Simulation summary

Formula & Symmetry & System & Functional & Remark & Result & expt. \\
\hline
zincblende gallium phosphide & - & - & HSE06@PBE & - & calculated maximum gap around the Fermi energy 2.274 eV; calculated energy separation between the highest filled and lowest empty states 2.274 eV & band gap 2.2 eV (surface-barrier photoresponse) \\
Ni1 Pd1 & No. 164 & (10-10) face, 9.2 Å thick film & DFT (PBEsol) & - & surface energy 1.62 J/m2 & - \\
ordered Hf₀.₂₅Ti₀.₇₅O₂ & No. 121 & - & DFT (PBE) & doubtful: the cell and its end members may not have kept one structure & energy relative to the composition-weighted average of HfO₂ and TiO₂ in their P42/nmc forms -10.95 meV atom⁻¹ & - \\
N2 Ta1 Ti1 & No. 164 & - & PET-OMat-S (machine-learned potential) & - & cell volume per atom 10.5 Å³/atom & - \\
HfNbC2 & P4/mmm & Y substituting for Hf, 1 in 8 & r2SCAN+SOC & doubtful: it includes the strain energy of another functional's geometry & ΔE_sub 1.80 eV & - \\
O5 Sc2 Sn1 & No. 63 & (001) face, 10.4 Å thick film & DFT-LDA & - & calculated band gap 3.21 eV & - \\
Ga1 N2 O1 P1 & No. 8 & (010) face, 13.2 Å thick film & DFT (PBEsol) & - & surface energy 2.15 J/m2 & - \\
SiGe & Imm2 & (010) surface, 7.9 Å film, hydrogen-capped & DFT (PBE) & - & calculated band gap 1.21 eV & Si0.5Ge0.5 (alloy, amorphous): optical gap 1.43 eV (film, hydrogenated a-Si,Ge:H, about 50 at.% Ge, magnetron sputtered, Tauc plot) \\